Calculated properties

At the DFT (LDA) level, Pb4S3Se (#166) (-0.8% axial strain in the [0001] direction) shows an E_strained − E_unstrained of 0.228 meV per atom and an applied uniaxial stress (σ > 0 for tension) of -0.408 GPa.
At the MACE-MPA-0 (machine-learned potential) level, CaCNSb (#160) (under an applied pressure of 1.5 GPa) shows a cell volume per atom of 21.1 Å3/atom.
According to revTPSS, Sc3GaO6 (#146) (biaxially strained by -1.5% in the (11-20) plane) (remark: doubtful) has a hole effective mass mh* harmonically averaged over directions of 1.285 m0.
As measured, unstrained AgAlO2 (P63/mmc) has a volume of 11.09 Å³/atom (diffraction). According to PBE+D3(BJ), 2H delafossite AgAlO2 (biaxially strained by +1% in the (0001) plane) has a cell volume per atom of 11.4 Å3/atom.
According to PET-OMat-S+D3(BJ) (machine-learned potential), WS2 (#194) (biaxially strained by +1% in the (0001) plane) has a lowest optical phonon frequency at Γ (imaginary shown as negative) of 22.94 cm⁻¹.
According to PBE+D3(BJ), LaI3 (#176) has a cell volume per atom of 38.3 Å3/atom.
According to DFT-PBE, Ir3CuAl12 (#25) (under an applied pressure of 2.5 GPa) has a cell volume per atom of 15.3 Å3/atom.
As measured, unstrained InN (P63mc) has a volume of 15.39 Å³/atom (diffraction). According to DFT-PBEsol, wurtzite InN (P63mc) (-0.75% biaxial strain in the (0001) plane) has a cell volume per atom of 15.3 Å3/atom.
At the DFT-r2SCAN level, InBP2 (P3m1) (+3% uniaxial strain along [0001], other dimensions held) shows a density of states within about 0.2 eV of the Fermi energy of 0.079 states/eV per atom, an E_strained − E_unstrained of 13.23 meV per atom and an applied uniaxial stress (σ > 0 for tension) of 7.422 GPa.
In experiments on TlSbS2 (P-1), the volume is 26.66 Å³/atom (diffraction). According to DFT-PBEsol, TlSbS2 (R-3m) has a cell volume per atom of 24.7 Å3/atom.
At the RPBE level, Hf2ZrC2N (P3m1) shows a density of states within about 0.2 eV of the Fermi energy of 0.168 states/eV per atom.
According to DFT-r2SCAN, NaNbF3 (#221) (under an applied pressure of 12 GPa) has a cell volume per atom of 13.7 Å3/atom.
In experiments on InBO3 (R-3c), the bulk modulus is 158 GPa (synchrotron powder XRD in a diamond anvil cell at room temperature). At the r2SCAN+rVV10 level, calcite-type InBO3 (#167) shows a bulk modulus B0 of 179 GPa.
At the PBE+U level, Na2Mn3O7 (#2) shows a computed lowest unoccupied minus highest occupied band energy on the Brillouin-zone sampling grid (can exceed the band gap, 0 if smaller than 0.1 eV) of 1.54 eV.
According to DFT-PBEsol, Co3Ir (#25) has a formation energy from the elements of 0.02 eV atom⁻¹.
According to MACE-MPA-0 (machine-learned potential), IrPtCu2Al8 (#21) has a lowest optical phonon frequency at Γ (imaginary shown as negative) of 65.97 cm⁻¹.
At the DFT-HSE06 level, InAlPSb (#25) (biaxially strained by -2% in the (001) plane) shows a computed energy band gap of 0.72 eV.
At the RPBE level, a sheet of MoO2 (in-plane εxx = εyy = +1%) shows an IP of 6.50 eV.
According to DFT-PBEsol, Al4PSb3 (#25) (biaxially strained by +1% in the (001) plane) (remark: without LO-TO splitting) has a highest phonon wavenumber at q = 0 (without LO–TO splitting) of 389 cm⁻¹.
According to rev-vdW-DF2, GaInB2N4 (#156) has a formation energy from the elements of 0.02 eV atom⁻¹.
At the PET-OMAD-S (machine-learned potential) level, Ga7Sb4As3 (#160) shows a G_Hill of 30.58 GPa, an E_VRH of 76.90 GPa, a stiffness matrix element C11 of 97.37 GPa, a stiffness matrix element C12 of 31.38 GPa, a stiffness matrix element C13 of 27.10 GPa and a stiffness matrix element C33 of 109.8 GPa.
According to MACE-MPA-0 (machine-learned potential), Nb3TiO8 (#65) has a cell volume per atom of 11.9 Å3/atom.
At the DFT-PBE level, In3Al2P5 (#160) (+2.4% biaxial strain in (0001), no Poisson relaxation) shows a hole effective mass mh* harmonically averaged over directions of 0.189 m0, an E_strained − E_unstrained of 13.41 meV per atom and a direction-averaged in-plane stress σip (positive for tension) of 3.552 GPa.
At the GLLB-SC level, Sn3Ge3SeS2Te3 (#8) shows a computed energy band gap of 0.93 eV.
According to DFT-PBE, In2GaPAs2 (#44) has a lattice constant a of 4.195 angstrom, a cell length b of 12.66 angstrom, a length of lattice vector c of 5.973 angstrom, a mass density of 5.026 g/cm^3 and a mean nearest-neighbor separation of 2.511 angstrom.
At the DFT (LDA) level, PTaC2 (#156) shows a density of states within about 0.4 eV of the Fermi energy of 0.210 states/eV per atom.
According to DFT-PBE, MgCuAl2 (#63) (+1.5% [100]/[010] shear strain) has a density of states within about 0.2 eV of the Fermi energy of 0.275 states/eV per atom, an E_strained − E_unstrained of 0.421 meV per atom and a σ_shear of 0.518 GPa.
According to DFT-r2SCAN, Ga6P3As2Sb (#1) (constrained to the In6P3As2Sb lattice) has a mean nearest-neighbor separation of 2.582 angstrom and an average of the 4 shortest interatomic distances from the Ga site of 2.634 angstrom.
At the PBE+D3(BJ) level, Tl2Ga2Se3Te (#156) shows a lattice constant a of 4.023 angstrom, a length of lattice vector c of 16.34 angstrom, a mass density of 6.618 g/cm^3, a mean nearest-neighbor separation of 2.644 angstrom, a shortest Tl–neighbor distance in the first coordination shell of 2.713 angstrom and a d_max from Tl to its first coordination shell of 2.858 angstrom.
According to DFT-PBEsol, Fe3GaO6 (R3) (-1% biaxial strain in the (0001) plane) has a magnetization M of 0.50 μB per atom.
In experiments on unstrained Sr2MgMoO6 (P-1), the volume is 12.27 Å³/atom (diffraction). At the r2SCAN+D3(BJ) level, double perovskite Sr2MgMoO6 (#87) (-1.2% axial strain in the [100] direction) shows a cell volume per atom of 12.1 Å3/atom.
At the DFT-r2SCAN level, AlB3N4 (#187) shows a computed energy band gap of 2.94 eV.